First-principles data

* triclinic Zr3Se2S4 (No. 2), 2D sheet, 1 monolayer: PBE+D3(BJ) ionization potential (IP) 6.06 eV
* trigonal PbSiGe2(11-20) slab (No. 156), 8.3 Å thick film: DFT (r2SCAN) ionization potential (IP) 4.80 eV
* SrBiS2F (P4/nmm), sheet, 2 layers: r2SCAN+D3(BJ) ionization potential (IP) 5.28 eV
* orthorhombic ZnSiN2 (Pna21), (100) surface, 7.9 Å film: HSE06@PBE ionization potential (IP) 6.56 eV
* orthorhombic Al3P2As(100) slab (No. 44), 3.9 Å thick film: HSE06@PBE ionization potential (IP) 6.39 eV
* orthorhombic ordered Ge0.25Si0.75(110) slab (No. 51), slab thickness 6.9 Å, H-passivated: DFT (PBEsol) ionization potential (IP) 5.40 eV
* SnGeO4 (Cmmm), (010) surface, 10.0 Å film: DFT (PBE) ionization potential (IP) 7.16 eV
* In3Al3Se4S2, 2D sheet: SCAN (remark: doubtful) ionization potential (IP) 6.38 eV
* 3R-MoSSe, 2D sheet, 4-layer stack: PBE+D3(BJ) (remark: doubtful) ionization potential (IP) 5.72 eV
* rhombohedral ordered Ga0.2Al0.8Sb(11-20) slab (No. 160), 6.5 Å thick film: PBE+D3(BJ) ionization potential (IP) 4.86 eV
* WC-type tantalum arsenide(11-20) slab, 6.8 Å thick film: DFT (PBEsol) ionization potential (IP) 4.58 eV
* hexagonal lanthanum oxysulfide(10-11) slab (No. 164), 9.3 Å thick film: DFT-LDA ionization potential (IP) 5.02 eV
* titanium dioxide(B) (No. 12), (001) facet, 12.5 Å thick film: DFT (PBEsol) ionization potential (IP) 6.96 eV [experiment: TiO2 (P42/mnm): ionisation energy 7.36 eV (single crystal, (001) face, photoelectron spectroscopy)]
* rhombohedral BiSbSTe2 (No. 160), 2D sheet, 3-layer stack: DFT-LDA (remark: doubtful) ionization potential (IP) 5.04 eV
* O1-nickel dioxide (No. 164), 2D sheet, 2-layer stack: hybrid DFT (HSE06) ionization potential (IP) 9.47 eV
* monoclinic LaTaO4 (lanthanum tantalate) (No. 13), (010) facet, 17.0 Å thick film: r2SCAN+D3(BJ)-ATM ionization potential (IP) 7.04 eV
* rhombohedral ordered Hf0.5Zr0.5NI (No. 160), 2D sheet, 3-layer stack: HSEsol (remark: doubtful) ionization potential (IP) 5.44 eV
* tetragonal germanium dioxide(100) slab, 6.6 Å thick film: DFT (PBE) ionization potential (IP) 8.27 eV
* orthorhombic ordered In0.5Ga0.5N(100) slab (No. 31), 10.0 Å thick film: RPBE ionization potential (IP) 5.16 eV
* InSb (indium antimonide), (110) facet, 9.4 Å thick film: HSEsol ionization potential (IP) 5.02 eV [experiment: ionisation energy 4.77 eV (single crystal, (110) face, 300 K, p-type, 5e14 cm-3, photoelectric emission)]
* WMoS2Te2, sheet, under +2.4% of biaxial strain in its plane: HSE03 ionization potential (IP) 5.36 eV
* rhombohedral HgCd2Be2Te5(11-20) slab (No. 160), 6.4 Å thick film: DFT-LDA ionization potential (IP) 5.44 eV
* monoclinic ordered In0.75Ga0.25Sb(010) slab (No. 8), 6.9 Å thick film: DFT (r2SCAN) ionization potential (IP) 4.82 eV
* tetragonal SnPbO2 (No. 99), 2D sheet, 1 monolayer: rev-vdW-DF2 (remark: doubtful) ionization potential (IP) 4.52 eV
* ZrS3, sheet: r2SCAN+rVV10 ionization potential (IP) 6.25 eV
* Rb2KScH6 (Fm-3m), (110) surface, 13.0 Å film: HSE03 ionization potential (IP) 5.23 eV
* rhombohedral GeSb2Se4(11-20) slab (No. 166), 7.7 Å thick film: DFT (PBEsol) ionization potential (IP) 4.78 eV
* MgSiO3 (R3c), (11-20) surface, 7.3 Å film: PBEsol+D3(BJ) ionization potential (IP) 6.56 eV
* hexagonal Pb2RbAsBr2(11-20) slab (No. 187), 4.3 Å thick film: DFT (PBEsol) ionization potential (IP) 4.38 eV
* zinc-blende SnC (F-43m), (110) surface, 3.6 Å film, hydrogen-capped: DFT-LDA ionization potential (IP) 5.14 eV
* monoclinic Bi2Sb4Te9 (No. 8), 2D sheet, 1 monolayer: PBE+D3(BJ) ionization potential (IP) 5.05 eV
* monoclinic ordered Sb2Se1.5Te1.5 (No. 10), 2D sheet, 2-layer stack: DFT (r2SCAN) ionization potential (IP) 5.04 eV